{"compound": "Rb5AuO2Te", "space_group": "P4/mmm, tetragonal", "method": "LAK", "calculated band gap [eV]": 1.08}
{"compound": "Ni2CuAl", "space_group": "P4/mmm", "method": "DFT (LDA)", "formation energy [eV per atom]": -0.44, "experiment": "Ni2CuAl (alloy, Pm-3m): formation enthalpy = -155.6 kJ/mol, or -0.4032 eV/atom (high-temperature direct reaction calorimetry)"}
{"compound": "molybdenum diphosphide", "space_group": "Cmc21, orthorhombic", "system": "uniaxial [100] strain of -1.5%", "method": "hybrid DFT (HSE06)", "lowest optical phonon at the zone centre (negative if imaginary) [cm⁻¹]": 226.5}
{"compound": "Sr3OSe2", "space_group": "P-3m1, trigonal", "system": "in the Sr3OS2 lattice", "method": "hybrid DFT (HSE06)", "calculated band gap [eV]": 2.81}
{"compound": "YHfAg", "space_group": "P21/m, monoclinic", "method": "DFT (PBEsol)", "density of states within about 0.4 eV of the Fermi level [states/eV per atom]": 0.836, "highest zone-centre vibration of the computed cell [cm⁻¹]": 185.5}
{"compound": "In3Ga2AsSb4", "space_group": "R3m, rhombohedral", "method": "PET-MAD-S 1.6 (machine-learned potential)", "volume [Å³ per atom]": 31.2}
{"compound": "V5W4", "space_group": "P-3m1, trigonal", "method": "HISS", "calculated band gap [eV]": 0.00}
{"compound": "TiWCoCu", "space_group": "Pmmm, orthorhombic", "method": "DFT (PBEsol)", "volume [Å³ per atom]": 13.0}
{"compound": "InGa4P3Sb2", "space_group": "R3m, rhombohedral", "system": "biaxially strained by +3% in the (0001) plane", "method": "SG4", "calculated band gap [eV]": 0.00}
{"compound": "211 MAX phase vanadium aluminum carbide", "method": "vdW-DF-cx", "volume [Å³ per atom]": 11.8}
{"compound": "TiTaW2", "space_group": "F-43m, cubic", "method": "BEEF-vdW", "lowest optical phonon at the zone centre (negative if imaginary) [cm⁻¹]": 142.8}
{"compound": "ordered Cs0.4Li0.6H", "space_group": "C2/m, monoclinic", "method": "DFT (r2SCAN)", "mean electron effective mass [electron masses]": 0.78}
{"compound": "Ba4Si2SeS7", "space_group": "P1, triclinic", "method": "hybrid DFT (HSE06)", "calculated band gap [eV]": 3.87}
{"compound": "rhombohedral bismuth", "method": "DFT (LDA)", "remark": "doubtful", "density of states within about 0.4 eV of the Fermi level [states/eV per atom]": 0.249}
{"compound": "LuInS2", "space_group": "R3m, rhombohedral", "method": "PET-OMAD-S (machine-learned potential)", "remark": "without LO-TO splitting", "highest zone-center phonon frequency [cm⁻¹]": 295}
{"compound": "CsCdCuSe2", "space_group": "Cmme, orthorhombic", "system": "in the CsMgCuSe2 lattice", "method": "TASK", "calculated smallest direct gap [eV]": 3.023}
{"compound": "TiCuZnIn", "space_group": "F-43m, cubic", "method": "MACE-MPA-0 (machine-learned potential)", "remark": "without LO-TO splitting", "highest zone-center phonon frequency [cm⁻¹]": 178}
{"compound": "RbTlCuAuI4", "space_group": "C2", "system": "+0.5% uniaxial strain along [100]", "method": "DFT (PBEsol)", "calculated smallest direct gap [eV]": 2.296}
{"compound": "Rh2CuAl3", "space_group": "P-3m1, trigonal", "method": "hybrid DFT (HSE06)", "volume [Å³ per atom]": 13.2}
{"compound": "InRh2NiC", "space_group": "P4/mmm, tetragonal", "system": "in the MgRh2NiC lattice", "method": "DFT (r2SCAN)", "net magnetic moment [μB per atom]": 0.00}
{"compound": "HfTiSn2C4", "space_group": "P3m1, trigonal", "method": "hybrid DFT (HSE06)", "calculated band gap [eV]": 1.79}
{"compound": "SrMgCuSi2", "space_group": "I-4m2", "method": "DFT (r2SCAN)", "density of states within about 0.2 eV of the Fermi level [states/eV per atom]": 0.224, "Drude plasma energy (mean over directions) [eV]": 4.324, "Drude plasma energy (in the basal plane) [eV]": 4.477, "Drude plasma energy (along c) [eV]": 4.000, "resistivity times mean free path, ρλ (mean over directions) [10⁻¹⁶ Ω m²]": 21.00, "resistivity times mean free path, ρλ (in the basal plane) [10⁻¹⁶ Ω m²]": 20.42}
{"compound": "vanadium digermanide", "space_group": "I4/mmm, tetragonal", "method": "mBEEF", "density of states within about 0.2 eV of the Fermi level [states/eV per atom]": 0.417, "mean Fermi velocity [10⁵ m/s]": 5.021}
{"compound": "CoNiAg4", "space_group": "P4/mmm, tetragonal", "method": "TM", "remark": "doubtful: it includes the strain energy of another functional's geometry", "formation energy [eV per atom]": 0.26}